Computed values

ordered Mg0.5Cd0.5S0.5Se0.5 [No. 160], (11-20) surface, film thickness 8.3 Å by hybrid DFT (HSE06) -> computed direct gap E_g,dir 3.238 eV
ordered GaP0.25As0.75 [No. 8], (0 1 0) surface, film thickness 10.1 Å by DFT-PBEsol -> computed direct gap E_g,dir 0.992 eV [measured: GaP0.25As0.75 (alloy, F-43m): band gap 1.72 eV (film, photoluminescence)]
orthorhombic SnSe [No. 62], atomically thin sheet, number of layers: 2 by DFT-PBE -> computed direct gap E_g,dir 1.013 eV [measured: bulk SnSe (orthorhombic layered Pmcn, Pnma): smallest direct gap 1.05 eV (300 K, polarised white-light reflection/transmission)]
o-HfO2 [No. 29], (1 0 0) surface, film thickness 10.4 Å by HSEsol (remark: doubtful: the cells may differ in a second way, such as a distortion that only some of them made, so their differences needn't come from the stated change) -> computed direct gap E_g,dir 5.626 eV [measured: bulk HfO2 (phase not stated): smallest direct gap 5.9 eV]
alpha-Sn, (1 1 1) surface, H-terminated 7.5 Å slab by revPBE+D3(BJ) -> computed direct gap E_g,dir 0.390 eV [measured: bulk Sn (Fd-3m): band gap 0 eV (at an unstated temperature)]
baddeleyite-type TaNO, (0 0 1) surface, film thickness 7.7 Å by AM05 -> computed direct gap E_g,dir 1.833 eV [measured: bulk TaNO (P21/c): smallest direct gap 2.67 eV (powder, optical)]
wurtzite ZnTe [No. 186] by HSE06@PBE -> computed direct gap E_g,dir 2.252 eV [measured: ZnTe (P63mc): band gap 2.3 eV (nanostructure, micro-photoluminescence of single nanowires at room temperature)]
δ-PbCsI3 [No. 62] by HSE06@PBE -> computed direct gap E_g,dir 3.155 eV
Rb4HCl3 [No. 123], (1 1 0) surface, film thickness 9.7 Å by DFT-PBEsol -> computed direct gap E_g,dir 3.168 eV
LuCsS2 [No. 166], (11-20) surface, film thickness 8.1 Å by RPBE -> computed direct gap E_g,dir 2.531 eV
PbCdSeTe [R3m] by HSEsol (remark: doubtful: the step to a band edge, which was taken from another method's bands, may not hold here) -> computed direct gap E_g,dir 1.211 eV
Ca4Sb2Se [No. 187], (11-20) surface, film thickness 7.4 Å by hybrid DFT (HSE06) -> computed direct gap E_g,dir 1.214 eV